Simulation summary

AM05 run on NaAgTe (space group F-43m) finished: cell volume per atom = 26.7 Å³/atom
r2SCAN run on LiLa2RuO6 (space group P21/c) (remark: not the ground state) finished: cell volume per atom = 12.3 Å³/atom [expt.: volume 12.20 Å³/atom (diffraction)]